DFT results

DFT (r2SCAN) predicts that CdMg2Te3 (#36) has a bulk modulus of 38 GPa.
phonons at Γ and the response to a field (r2SCAN+rVV10) predicts that Zn2CdMgTe4 (#82) (temperature: 900, bands: hse06, carriers: holes, doping: 19) has a static permittivity, as AMSET was given it of 9.5 and a polar phonon's effective energy of 25 meV.
r2SCAN+rVV10 gives Sr3GeO (Pnma) a bulk modulus of 51 GPa.
hybrid DFT (HSE06) predicts that CaSnO3 (calcium metastannate) (#62) has a calculated band gap of 4.19 eV. Experimentally, it has a band gap of 4.6 eV (powder, diffuse reflectance).
hybrid DFT (HSE06) predicts that BaCu2GeS4 (P3121) has a calculated band gap of 2.37 eV. As measured, it has a band gap of 2.49 eV (UV-vis diffuse reflectance).
DFT (r2SCAN) gives Ga2SrAs2O7 (#155) a density of 4.18 g/cm³, an energy above competing phases of 10 meV/atom and a cohesive energy of 4.77 eV/atom.
DFT (r2SCAN) gives the filled skutterudite Os4BaSb12 (110) surface a surface energy of 1.05 J/m².
r2SCAN+rVV10 predicts that TlCuSe2 (I-42d) has a spin polarisation of the current, negative for the minority spin of 0.00 %, a root-mean-square Fermi velocity of 2.24 10⁵ m/s, a lowest plasma frequency of any direction of 0.23 eV, a plasma frequency along a of 0.28 eV, a plasma frequency along b of 0.28 eV and a plasma frequency along c of 0.23 eV.